First-principles data

With r2SCAN, we obtain for hP12-WB2 in P63/mmc an average DOS within approximately ±0.4 eV of the Fermi level of 0.258 states/eV per atom. Calculations on W in Im-3m with PBEsol yield a V/N of 16 Å^3/atom. Experimentally, W (Im-3m) has a volume of 15.85 Å³/atom (diffraction). Calculations on Si in Ia-3 (-2% biaxial strain in the (001) plane) with LDA yield a V/N of 17 Å^3/atom. Experimentally, unstrained Si (Ia-3) has a volume of 18.26 Å³/atom (diffraction). Calculations on Al4TeSe2S in P3m1 (lattice fixed to that of Ga4TeSe2S) with GW (G₀W₀@PBEsol) yield a calculated E_gap of 1.5 eV. With rVV10, we obtain for gamma-GaSe in R3m (+0.75% biaxial strain in the (0001) plane) a strain energy of 0.883 meV atom⁻¹ and an average in-plane normal stress (+ tensile, − compressive) of 0.725 GPa. With PBE, we obtain for nickeline (NiAs) in P63/mmc an average DOS within approximately ±0.2 eV of the Fermi level of 0.599 states/eV per atom, an average vF of 5.294 10⁵ m/s, a direction-averaged Drude plasma frequency of 6.382 eV, an in-plane Drude plasma frequency of 6.347 eV, a c-axis unscreened plasma energy of 6.451 eV and a bulk resistivity × MFP, directional mean of 8.164 10⁻¹⁶ Ω m². Calculations on Li2HSeCl in Imma with PBEsol yield a reciprocal of the direction-averaged inverse hole effective mass of 0.998 m₀, a G_Hill of 3.52 GPa, an isotropic Young's modulus in the Voigt–Reuss–Hill (VRH) scheme of 9.76 GPa, a maximum zone-centre phonon frequency ω_max of the modelled cell of 2357 cm⁻¹, a Poisson's ratio (Voigt–Reuss–Hill average) of 0.387 and a vL (polycrystal) of 2.950 km/s. With MACE-MPA-0 (machine-learned potential), we obtain for Mg3Cd5O8 (magnesium cadmium oxide) in P3m1 a C44 of 20.55 GPa, a Poisson's ratio (Voigt–Reuss–Hill average) of 0.371, a vL (polycrystal) of 4.925 km/s, a shear sound speed (polycrystalline) of 2.227 km/s and a Debye temperature derived from elastic moduli of 302.1 K.